DFT-HSE06 run on NbTl2FrS4 (I-42m, tetragonal), +0.8% [110] uniaxial strain finished: calculated VBM–CBM gap = 3.35 eV
r²SCAN+D3(BJ) run on TiMoSSe3 (P3m1) finished: calculated VBM–CBM gap = 0.00 eV
TM run on HfW2VC4 (P4/mmm), on the lattice of HfTa2VC4 finished: calculated VBM–CBM gap = 0.00 eV
DFT-HSE06 run on Ru3WTa (Cmcm, orthorhombic) finished: calculated VBM–CBM gap = 0.00 eV
ωB97X run on MgTa2O6 (C2/m) finished: calculated VBM–CBM gap = 11.46 eV; vs measured: MgTa2O6 (P42/mnm): band gap = 4.28 eV (absorption edge in optical transmission)
DFT-HSE06 run on Pt, biaxial ε_∥ = +1%, (110) plane finished: calculated VBM–CBM gap = 0.00 eV; vs measured: unstrained Pt (Fm-3m): band gap = 0 eV (a metal, no gap)
mBEEF run on Rb2PdCd2Cl8 (C2/m) finished: calculated VBM–CBM gap = 2.31 eV
DFT-HSE06 run on Ti2SiGeO8 (I-4m2, tetragonal), in the unit cell of Sn2SiGeO8 finished: calculated VBM–CBM gap = 3.83 eV
DFT-HSE06 run on NiCu5Co2 (P2/m, monoclinic) (remark: doubtful: the cell isn't fully relaxed) finished: calculated VBM–CBM gap = 0.00 eV
DFT-HSE06 run on KTe (Pbam, orthorhombic), biaxial ε_∥ = -1.6%, (001) plane finished: calculated VBM–CBM gap = 1.55 eV
HSEsol run on BeMg4Se2Te3 (Imm2, orthorhombic) finished: calculated VBM–CBM gap = 2.75 eV
DFT-HSE06 run on ordered MgS0.5Se0.5 (P-4m2, tetragonal), -1.2% [001] uniaxial strain finished: calculated VBM–CBM gap = 3.88 eV
MGGAC run on Hf3ZrTi2Au3Cu3 (Cmm2), +2.4% uniaxial strain along [001], other dimensions held finished: calculated VBM–CBM gap = 0.00 eV
DFT-HSE06 run on Ge5SiN8 (F-43m) finished: calculated VBM–CBM gap = 3.29 eV
HISS run on CdAg2SiSeTe3 (Cm, monoclinic) finished: calculated VBM–CBM gap = 1.48 eV
DFT-r2SCAN run on Ga2Li2Se3S (C2, monoclinic) finished: calculated VBM–CBM gap = 2.89 eV
optB88-vdW run on Ru2LaSi2N (I4/mmm, tetragonal), +3% strain along [110], no Poisson relaxation finished: calculated VBM–CBM gap = 0.00 eV
TASK run on GaCu2ScO4 (P-3m1, trigonal), (0001) biaxial strain, ε_∥ = +2.25%, ε_⊥ = 0 finished: calculated VBM–CBM gap = 1.77 eV
HISS run on Hg2MgTe3 (I-4m2, tetragonal), in the unit cell of CdHg2Te3 finished: calculated VBM–CBM gap = 1.11 eV
DFT-HSE06 run on monoclinic BaCO3 (P21/m) finished: calculated VBM–CBM gap = 6.30 eV
DFT-HSE06 run on Al3InAsSb3 (Cm, monoclinic), 2 GPa finished: calculated VBM–CBM gap = 1.09 eV
WC run on PbBaF6 (R-3, rhombohedral), shear strain of +6.75% between the [1-100] and [0001] directions finished: calculated VBM–CBM gap = 3.36 eV
DFT-r2SCAN run on WNb (Cmme, orthorhombic) finished: calculated VBM–CBM gap = 0.00 eV
DFT-HSE06 run on hexagonal LiIO3, (0001) biaxial strain, ε_∥ = +1.6%, ε_⊥ = 0 finished: calculated VBM–CBM gap = 5.18 eV; vs measured: unstrained LiIO3 (P63): band gap = 4.37 eV (298 K)